Calculated properties

According to r²SCAN, barium palladium selenide (BaPdSe) (Cmcm, orthorhombic) has a V/N of 27.9 Å³/atom.
At the r²SCAN level, potassium gallium telluride (KGaTe₂) (I4/mcm, tetragonal) shows a V/N of 32.7 Å³/atom.
According to GGA-PBEsol, hafnium tantalum tin carbide (Hf₆Ta₃Sn₄C₆) (P-3m1, trigonal) has a V/N of 15.4 Å³/atom.
According to r²SCAN, BiNb5O15 (P-1) has a V/N of 12.3 Å³/atom.
According to r²SCAN, Ni2BeSi (Pmn21) has a V/N of 9.9 Å³/atom.
At the r²SCAN+rVV10 level, Li₅SbTe (P4/mmm, tetragonal) shows a V/N of 19.7 Å³/atom.
At the r²SCAN level, iron cobalt aluminum germanide (FeCoAlGe) (F-43m, cubic) shows a V/N of 11.5 Å³/atom.
At the r²SCAN level, LiGa₂PN₄ (I-4, tetragonal) shows a V/N of 10.1 Å³/atom.
According to r²SCAN+U+rVV10, Cu2Si2O5 (Aea2) has a V/N of 13.5 Å³/atom.
According to r²SCAN, Ti₅Nb₃B₈C₄ (R3m, rhombohedral) (spin polarisation off) has a V/N of 9.5 Å³/atom.
As measured, LaSi (Pnma) has a volume of 25.16 Å³/atom (diffraction). At the GGA-PBEsol level, lanthanum monosilicide (LaSi) (Cmcm, orthorhombic) shows a V/N of 24.7 Å³/atom.
When CuSiO3 (R-3) is measured, the volume is 15.50 Å³/atom (diffraction). According to r²SCAN+U+rVV10, copper metasilicate (CuSiO₃) (P4/m, tetragonal) has a V/N of 14.1 Å³/atom.
According to r²SCAN, TiClF₃ (I4₁/a, tetragonal) has a V/N of 17.6 Å³/atom.
According to r²SCAN+rVV10, Ba3GaTe4Cl (I4/mcm) has a V/N of 34.8 Å³/atom.
According to r²SCAN, YThC₂As (Cmcm, orthorhombic) has a V/N of 19.2 Å³/atom.
At the r²SCAN+rVV10 level, GdIn17As6Se36 (P1) shows a V/N of 26.1 Å³/atom.
According to r²SCAN+rVV10, Hg4TeSe2S (I-42m) has a V/N of 29.4 Å³/atom.
Measurements on LiDyO2 (P21/c) find a volume of 13.18 Å³/atom (diffraction). At the r²SCAN+rVV10 level, lithium dysprosium oxide (LiDyO₂) (R-3m, rhombohedral) shows a V/N of 12.1 Å³/atom.
According to r²SCAN, LuMo(PO₄)₃ (P2₁/c, monoclinic) has a V/N of 14.1 Å³/atom.
At the r²SCAN+rVV10 level, lithium thallium calcium oxide (LiTlCa₂O₄) (I4/mmm, tetragonal) shows a V/N of 12.9 Å³/atom.
At the r²SCAN+rVV10 level, cesium hafnium rhenium nitride (CsHfReN₄) (R-3m, rhombohedral) shows a V/N of 22.2 Å³/atom.
According to r²SCAN+D4, VIO₅ (P2₁, monoclinic) has a V/N of 13.4 Å³/atom.
At the HSE level, RbSc₃Ta₂W₂O₁₆ (P2/c, monoclinic) shows a V/N of 12.7 Å³/atom.
At the HSEsol level, LiCd₁₂Zn₃HTe₁₅ (R3m, rhombohedral) shows a V/N of 31.7 Å³/atom.
According to r²SCAN, lanthanum iron osmium silicide (LaFeOsSi₂) (I-4m2, tetragonal) has a V/N of 17.4 Å³/atom.
According to r²SCAN, Al4W3N8 (P63/mmc) has a V/N of 9.4 Å³/atom.
According to r²SCAN, ordered Sc₂In₀.₅Ga₀.₅ (P-6m2, hexagonal) has a V/N of 21.7 Å³/atom.
At the r²SCAN+rVV10 level, intermetallic Pr₄YAu₂Bi (I4/mcm, tetragonal) shows a V/N of 29.2 Å³/atom.
According to r²SCAN, thallium silver cadmium selenide (TlAgCd₂Se₄) (I-42m, tetragonal) has a V/N of 29.1 Å³/atom.
At the r²SCAN+rVV10 level, NaMgAl6Te10 (P1) shows a V/N of 31.9 Å³/atom.
According to r²SCAN, SrZnAsF (P4/nmm, tetragonal) has a V/N of 19.1 Å³/atom.
Experimentally, Sr3Ge2As4 (P21/c) has a volume of 27.21 Å³/atom (diffraction). According to r²SCAN, Sr₃Ge₂As₄ (P-1, triclinic) has a V/N of 27.5 Å³/atom.